DFT results

ScLuY₂O₆ in No. 187, N dopant on an O site (next to 3 Lu), 1 in 18
functional: r²SCAN+rVV10
net magnetic moment of the simulation cell (spin only): 1 μ_B
largest local spin magnetic moment μ_spin: 0.585 μ_B

Sc2RuSn, (110) film, about 9 Å thick (on the ordered crystal's own axes), with Rh for the outermost Ru
functional: r²SCAN-L
electronic DOS in a window of about ±0.2 eV centered on the Fermi energy: 0.741 states/eV per atom

NiMg₂O₃ in No. 164
functional: r²SCAN+rVV10
largest local spin magnetic moment μ_spin: 1.666 μ_B

Sr2SnO4 in Pbam, Sb substituting for Sn, 1 in 4
functional: GGA-PBEsol
computed largest spacing between adjacent energy levels near the Fermi level: 2.010 eV
computed highest occupied to lowest unoccupied eigenvalue gap: 0.000 eV
experiment: undoped Sr2SnO4 (Cmce): optical gap = 4.6 eV (roughly, at an unstated temperature, by optical absorption)

AlSrSi₂ in No. 164, neutral Sr vacancy, 32-atom cell
functional: r²SCAN+SOC
electronic DOS in a window of about ±0.4 eV centered on the Fermi energy: 0.220 states/eV per atom

TcLiF₆ in No. 225, neutral F vacancy, 32-atom cell
functional: HISS+SOC
remark: doubtful: the average over energy may be far from the value at the Fermi level itself, and can even change the other way
electronic DOS in a window of about ±0.4 eV centered on the Fermi energy: 0.330 states/eV per atom

ZnRh₂Ge in No. 225, (110) surface plane, 6.3 Å film
functional: HSE06 hybrid DFT
remark: doubtful: it includes the strain energy of another functional's geometry
E_surf: 1.35 J m-2

IrRuZrSc in No. 44
functional: HSE06 hybrid DFT
V/N: 16.9 Å3/atom

AgPtSc in No. 129, neutral Sc on the Ag site, 24-atom cell
functional: HSE12s
electronic DOS in a window of about ±0.4 eV centered on the Fermi energy: 0.456 states/eV per atom

Pd₂La₈Se₂SO₃ in No. 12
functional: GGA-PBEsol
density: 7.190 g/cc
⟨d_NN⟩: 2.732 Å
a-axis length: 13.90 Å
length of lattice vector b: 7.814 Å
cell length c: 8.127 Å
β (conventional cell): 125.2 deg

AlBaBO₃F₂ in No. 190, Hg dopant on an Al site, 1 in 6
functional: DFT-LDA
computed largest spacing between adjacent energy levels near the Fermi level: 3.846 eV
computed highest occupied to lowest unoccupied eigenvalue gap: 0.000 eV
experiment: undoped AlBaBO3F2 (P-62c): optical gap = 7.52 eV (UV absorption edge)

Mo₆BaKTe₆ in No. 174
functional: PET-OMat-S (machine-learned potential)
polycrystalline shear wave velocity: 1.723 km s⁻¹
Debye temperature from elastic constants: 189.7 K

CrTlO₂Cl₂ in No. 25
functional: LDA+U
remark: doubtful
hole effective mass (harmonic mean over directions): 2.615 m0

Sn₂Pb₃Se₂Te₃ in No. 160, (112̄0) surface plane, 8.8 Å film
functional: rSCAN
electron affinity: 3.75 eV

VMo2CrN4 in P-6m2, (11-20) surface, 5.5 Å film
functional: MACE-MPA-0 (machine-learned potential)
E_surf: 1.92 J m-2

AlGa₃N₃P in No. 6
functional: r2SCAN meta-GGA
computed largest spacing between adjacent energy levels near the Fermi level: 0.255 eV
computed highest occupied to lowest unoccupied eigenvalue gap: 0.255 eV

SbAt₃ in No. 148, 2D form, 1 layer
functional: optB88-vdW
ionization energy: 5.99 eV

zirconium ditelluride (ZrTe₂) in No. 12, (010) surface plane, 7.7 Å film
functional: vdW-DF3-opt1
electronic DOS in a window of about ±0.2 eV centered on the Fermi energy: 0.613 states/eV per atom

AgCuY₂Se₄ in No. 6
functional: GGA-PBEsol
remark: doubtful
average high-frequency dielectric constant: 9.522
orientationally averaged refractive index in the long-wavelength limit: 3.086

V₅MnB₈ in No. 5
functional: SevenNet-0 (machine-learned potential)
polycrystalline shear wave velocity: 4.268 km s⁻¹
Debye temperature from elastic constants: 700.6 K

W₃TaSe₈ in No. 44, neutral W on the Se site (site 1 of 4), 24-atom cell, from the pure elements
functional: r²SCAN+D3(BJ)
E_f: 4.86 eV

V6CoRh in Pm-3
functional: r2SCAN meta-GGA
V/N: 12.9 Å3/atom

Co₄Ir₅ in No. 139, (100) surface plane, 7.8 Å film
functional: r2SCAN meta-GGA
remark: not the ground state
⟨d_NN⟩: 2.473 Å
separation of the film's two opposite outermost atomic planes: 6.410 Å
shortest nearest-neighbor distance: 2.314 Å

GaMg₂Y₃ in No. 12
functional: r2SCAN meta-GGA
Debye temperature from elastic constants: 315.6 K